Computed values

As measured, unstrained NaO4I (I41/a) has a highest zone-centre phonon of 847.3 cm⁻¹ (powder, 293 K, Raman). With GGA-PBEsol, we obtain for scheelite-type NaO<sub>4</sub>I (-1% biaxial strain in the (001) plane) (remark: without LO-TO splitting) a highest phonon wavenumber at q = 0 (without LO–TO splitting) of 814 cm-1. With GGA-PBEsol, we obtain for Ag<sub>2</sub>C<sub>3</sub>S<sub>3</sub> in P-1 a volume of 17.1 Å^3/atom. With GGA-PBEsol, we obtain for AuPd<sub>3</sub>Nb<sub>6</sub> in Amm2 a formation energy per atom of -0.25 eV per atom. Calculations on ZnCdMg<sub>2</sub>O<sub>4</sub> in P3m1 (+2.4% biaxial strain in the (0001) plane) with r²SCAN yield a lattice strain perpendicular to the (0001) planes of -2.900 %. With rev-vdW-DF2, we obtain for TiTe<sub>3</sub> (titanium tritelluride) in P2<sub>1</sub>/m (+3% uniaxial strain along [100]) a DOS within ~0.2 eV of E<sub>F</sub> of 0.408 states/eV per atom and a tension-positive uniaxial stress of 2.444 GPa. Experimentally, unstrained SnS (orthorhombic, Pnma) has an electron mass of 0.45 m_e (density-of-states). With GGA-PBEsol, we obtain for orthorhombic stannous sulfide in Pnma (+1.6% biaxial strain in the (001) plane, other dimensions held) (remark: doubtful: it relaxed to a cell whose proportions differ from the given one's by over 8%) an average electron effective mass of 0.21 mₑ. Calculations on GaAu<sub>4</sub>Ca<sub>5</sub> in P4/mmm with SevenNet-0 (machine-learned potential) yield a formation energy per atom of -0.75 eV per atom. Calculations on Nb3Cr8Zn in P3m1 with PET-OMat-S (machine-learned potential) (remark: without LO-TO splitting) yield a highest phonon wavenumber at q = 0 (without LO–TO splitting) of 368 cm-1. When HgSe (tiemannite, F-43m) is measured, the density is 8.266 g/cm³. Calculations on wurtzite mercury(II) selenide with r²SCAN yield a theoretical density of 7.845 g/cm3, a ⟨d<sub>NN</sub>⟩ of 2.676 Å, a lattice parameter along the a axis of 4.372 Å, a lattice parameter c of 7.151 Å and a shortest distance between mercury and a neighbouring atom of 2.676 Å. Calculations on Ga2SiO5 in Pnma (at 6 GPa) with MACE-MPA-0 (machine-learned potential) yield a volume of 11.2 Å^3/atom. Experiment gives CO2 (alpha-CO2 (cubic), Pa-3) a highest zone-centre phonon of 2344 cm⁻¹ (film, 65 K, infrared transmission spectroscopy). Calculations on CO<sub>2</sub> (carbon dioxide) in Pbcn with optB86b-vdW (remark: without LO-TO splitting) yield a highest phonon wavenumber at q = 0 (without LO–TO splitting) of 2360 cm-1. With r²SCAN, we obtain for WHfO<sub>5</sub> in C2/m (+1% uniaxial strain along [001]) an orientationally averaged effective hole mass (harmonic average) of 2.119 mₑ, a strain energy of 0.643 meV/atom and a tension-positive uniaxial stress of 1.507 GPa. Calculations on MoNi<sub>2</sub> in P6<sub>3</sub>/mmc with EAM (force field) yield a softest optical mode frequency at q = 0 (negative if unstable) of 60.19 cm-1. Calculations on Ga<sub>2</sub>ZnTi in P4/mmm with GGA-PBEsol yield a theoretical density of 7.182 g/cm3, a ⟨d<sub>NN</sub>⟩ of 2.734 Å, a lattice parameter along the a axis of 3.908 Å, a lattice parameter c of 3.825 Å and a mean distance between the gallium site and the 12 closest atoms of 2.744 Å. Calculations on Cd<sub>2</sub>Zn<sub>2</sub>S<sub>3</sub>Se in P4/mmm with MACE-MPA-0 (machine-learned potential) yield a G<sub>Hill</sub> of 33.28 GPa, an E<sub>VRH</sub> of 87.04 GPa, an elastic constant C<sub>11</sub> of 118.5 GPa, an elastic constant C<sub>12</sub> of 58.21 GPa, an elastic constant C<sub>13</sub> of 53.21 GPa and an elastic constant C<sub>33</sub> of 112.9 GPa. With r²SCAN, we obtain for CaPt2GaPb in P4/nmm (-2.4% biaxial strain in the (001) plane) a DOS within ~0.2 eV of E<sub>F</sub> of 0.437 states/eV per atom and a mean in-plane stress (negative in compression) of -1.967 GPa. Calculations on Fe6CoGe in P4/mmm with PET-OMat-S (machine-learned potential) yield a G<sub>Hill</sub> of 66.37 GPa, an E<sub>VRH</sub> of 172.4 GPa, an elastic constant C<sub>11</sub> of 260.6 GPa, an elastic constant C<sub>12</sub> of 53.41 GPa, an elastic constant C<sub>13</sub> of 122.5 GPa and an elastic constant C<sub>33</sub> of 172.2 GPa. Calculations on TlFe<sub>2</sub>S<sub>2</sub> in I4/mmm with AM05 yield a DOS within ~0.2 eV of E<sub>F</sub> of 0.302 states/eV per atom. With r²SCAN, we obtain for Cu<sub>2</sub>B<sub>2</sub>SSe<sub>3</sub> in P1 an orientationally averaged effective hole mass (harmonic average) of 0.432 mₑ and a relative energy vs. the C2 ordering with 50% heteroatomic pairs of 3.622 meV/atom. Calculations on SnGe2SiSe8 in P-4 (+0.5% biaxial strain in the (100) plane) with HSE yield a lattice parameter c of 9.719 Å, a theoretical density of 4.339 g/cm3, a ⟨d<sub>NN</sub>⟩ of 2.343 Å, a minimum first-shell distance around Ge of 2.358 Å, a maximum first-shell bond length around germanium of 2.382 Å and a lattice strain perpendicular to the (100) planes of -0.238 %. With LDA, we obtain for IrMn<sub>2</sub>O<sub>4</sub> in Cmmm a net magnetization of 1.25 μB/atom. Calculations on InAuZr in P-42m with optB86b-vdW (remark: doubtful: it includes the strain energy of another functional's geometry) yield an E − E(F-43m ordering) of 237.0 meV/atom. Calculations on HfAc<sub>2</sub>N<sub>2</sub>S<sub>2</sub> in I4/mmm with r²SCAN yield an average electron effective mass of 0.41 mₑ. With MS0, we obtain for In3B2As5 in Imm2 (remark: doubtful: the gap is so narrow that the bands may be inverted) an orientationally averaged effective hole mass (harmonic average) of 0.054 mₑ.